r2SCAN run on monoclinic TaLaO₄ (P2₁/c, #14) finished: modulus of elasticity in shear = 60 GPa, Young's modulus (Y) = 157 GPa
r²SCAN+rVV10 run on Cd(OH)Cl (R-3m) finished: mean atomic volume = 15.4 Å³/atom [lab value: Cd(OH)Cl (P63mc): volume 14.87 Å³/atom (diffraction)]
r²SCAN+rVV10 run on Cs3AsS4 (Pnma) finished: modulus of elasticity in shear = 7 GPa, Young's modulus (Y) = 18 GPa
r2SCAN run on (11-20) rhombohedral CaPoO₃ surface (R3c, #161) finished: surface energy per unit area = 0.72 J/m2